First-principles data

Within the Bethe-Salpeter equation (on r²SCAN's bands, from G0W0's gap), In<sub>2</sub>Al<sub>2</sub>Si<sub>3</sub>O<sub>10</sub> (Fdd2) (gap: G0W0) is found to have a computed optical gap (first bright exciton, based on the G₀W₀ band gap) of 5.06 eV.
Ba<sub>4</sub>N<sub>2</sub>IBr (R-3m) was studied in an independent-particle absorption spectrum (r²SCAN+rVV10, shifted to HSE06's gap), where its high-frequency dielectric constant ε<sub>∞</sub> in the independent-particle approximation equals 5.09, its IPA birefringence Δn(0) in the static limit equals 0.007, its n(0) (IPA) equals 2.26, its spread of the absorption onset energy E<sub>onset</sub> between polarisations equals 0.28 eV and its computed blueshift of the optical absorption onset from the electronic band gap equals 0.52 eV.
Ni2Po2Br (R-3m) was studied in r²SCAN, where its atomic volume equals 23.2 Å³ per atom.
Ta2BSe2 (P-3m1) was studied in r²SCAN+D4, where its exfoliation energy per unit area equals 18.6 meV Å⁻².
TaOCl2 (C2/m) was studied in HSE06+D3 (remark: without LO-TO splitting), where its highest Γ-point phonon frequency equals 458 cm^-1.
Within r²SCAN, for the best-conducting or the mean polarisation, Tl3O2 (P-3m1) (wavelength: 633, thickness: 10) is found to have a lowest plasmon energy ħω_p (highest-conductivity or averaged polarization) of 12.00 eV and a photon energy at which the imaginary part of the interband dielectric function reaches 1 (highest-conductivity polarization or polarization average) of 0.53 eV.
Within PBEsol, Na<sub>2</sub>BaTiS<sub>4</sub> (I-42d) is found to have a formation energy of -1.55 eV atom⁻¹.
KBi<sub>2</sub>O<sub>2</sub>Cl<sub>3</sub> (Cmcm) was studied in r²SCAN, where its atomic volume equals 22.7 Å³ per atom.
CsRbPtP2 (Cmcm) was studied in r²SCAN+rVV10, where its frequency of the softest of the zone-centre optic and cell-doubling modes from r2SCAN with van der Waals interactions equals 30 cm^-1.
Na<sub>2</sub>Ca<sub>2</sub>Br<sub>3</sub>Cl<sub>3</sub> (R3) was studied in r²SCAN, where its computed smallest direct band-gap energy E<sub>g</sub>,dir equals 5.49 eV.
Ti2KCO2 (P-3m1, no. 164) was studied in r²SCAN, where its electron-phonon resistivity at 300 K equals 34.6 μΩ·cm.
Zn2Pd5Pr (I4/mmm, no. 139) was studied in r²SCAN, where its line resistivity at 8 nm linewidth and 300 K (square cross-section, r2SCAN) equals 32.7 μΩ·cm.
Within phonons at Γ and the response to a field (r²SCAN+rVV10), BeICl (P42/nmc) (temperature: 300, bands: hse06, carriers: holes, doping: 19) is found to have an AMSET input static dielectric constant ε<sub>0</sub> of 4.8 and an effective POP energy of 58 meV.
w-BN (P63mc) was studied in r²SCAN, where its magnetization M equals 0.00 μB per atom.
Within r²SCAN, Ba<sub>3</sub>O<sub>2</sub>(O<sub>2</sub>) (Imm2) is found to have a static dielectric constant ε<sub>0</sub> of 19.8.
Within r²SCAN, Hg<sub>3</sub>ZnSCl<sub>6</sub> (R3) is found to have a magnetization M of 0.00 μB per atom.
Within optB86b-vdW, Lu<sub>2</sub>ZrO<sub>2</sub>I<sub>4</sub> (P3m1) is found to have an atomic volume of 25.1 Å³ per atom.
antiperovskite Ca<sub>3</sub>PN (Pnma) was studied in HSE06, where its computed E<sub>gap</sub> equals 2.10 eV.
Ca2CdP2 (Cmc21) was studied in r²SCAN+rVV10, for one domain at 0 K, where its abs(d<sub>33</sub>) equals 19.3 pC/N.
Within PET-OMAD, harmonic (on a structure that the potential relaxed and DFT didn't), caesium hexafluorogermanate (Cs<sub>2</sub>GeF<sub>6</sub>) (Fm-3m) (element: Cs) is found to have a wavenumber of the lowest-lying q = 0 optical phonon computed with an ML potential (negative for an unstable mode) of 59 cm^-1, a ML-potential frequency of the top Gamma-point phonon excluding the LO shift of 564 cm^-1, a minimum phonon frequency over cell-doubling q-points with a machine-learned interatomic potential (negative values denote imaginary frequencies) of 29 cm^-1, a wavenumber of the largest imaginary mode from a machine-learned force field (written as negative, 0 if absent) of 0 cm^-1, a maximum phonon frequency (machine-learning potential) of 591 cm^-1 and a mean phonon frequency ⟨ω⟩ (MLIP) of 237 cm^-1. In the lab, it shows a highest zone-centre phonon of 614 cm⁻¹ (powder, Raman).
HgTh<sub>2</sub>N<sub>2</sub>Se<sub>2</sub> (P-4m2) was studied in HSE06, where its computed smallest direct band-gap energy E<sub>g</sub>,dir equals 1.35 eV, its crystal density equals 9.00 g/cm^3 and its decomposition energy (negative if stable) equals 38 meV/atom.
Within r²SCAN, quasi-harmonic to first order, Mg<sub>3</sub>Pd<sub>2</sub>AuH<sub>3</sub> (Pmmm) is found to have a r²SCAN orientation-averaged coefficient of linear thermal expansion at 300 K of 22.7 ppm/°C and an average Grüneisen parameter at 300 K (r2SCAN) of 2.24.
Within r²SCAN, LiRh<sub>6</sub>B<sub>4</sub> (P-6m2) is found to have a formation energy of -0.26 eV atom⁻¹.
Within HSE06, Dy3CuGeS7 (P63) (remark: 4f levels left out) is found to have a computed smallest direct band-gap energy E<sub>g</sub>,dir of 2.85 eV.
Within r²SCAN+rVV10, Y<sub>2</sub>HS<sub>2</sub> (P4/nmm) is found to have an atomic volume of 17.9 Å³ per atom.
AlTh2TaO8 (P2) was studied in r²SCAN with independent particles and HSE06's gap, at 589 nm, where its refractive index at 589 nm equals 2.06.
Within r²SCAN, CaZnSi (P63/mmc) is found to have a line resistivity at 8 nm linewidth and 300 K (square cross-section, r2SCAN) of 179.5 μΩ·cm.
Within PBE, ScCoSi<sub>3</sub> (Cmmm) is found to have a crystal density of 4.09 g/cm^3, a decomposition energy (negative if stable) of 9 meV/atom, an atomisation energy per atom of 5.17 eV atom⁻¹ and a DOS(E<sub>F</sub>) of 0.48 per eV per atom.
Within r²SCAN, BiCuSn<sub>4</sub>Te<sub>6</sub> (P6<sub>3</sub>) is found to have an atomic volume of 34.6 Å³ per atom.
Ag2TeI6 (P-31m) was studied in G0W0@r²SCAN (with r²SCAN's spin-orbit coupling added), where its computed lowest direct G₀W₀ quasiparticle gap including SOC equals 1.71 eV and its lowest direct bandgap relative to the fundamental bandgap (one-shot GW with spin-orbit interaction) equals 0.00 eV.
Within r²SCAN, Cs<sub>2</sub>Sn<sub>2</sub>O<sub>3</sub> (R-3m) is found to have a crystal density of 4.97 g/cm^3, a decomposition energy (negative if stable) of 22 meV/atom and an atomisation energy per atom of 3.88 eV atom⁻¹. In the lab, Cs2Sn2O3 (orthorhombic, Pnma) shows a density of 4.84 g/cm³.
Within Boltzmann equation in PET-MAD, on a structure that the potential relaxed and DFT didn't, Cs2Cd3Te4 (Ibam) (temperature: 300) is found to have a coherence fraction κ<sub>C</sub>/κ<sub>L</sub> at 300 K (MLIP, BTE) of 23 %, a relative weight of the four-phonon channel in the scattering of phonons that carry heat, from MLIP-based Boltzmann transport at 300 K of 19 % and a MLIP-BTE mean free path Λ<sub>50</sub> at 50% thermal conductivity accumulation at 300 K of 9.9 nm.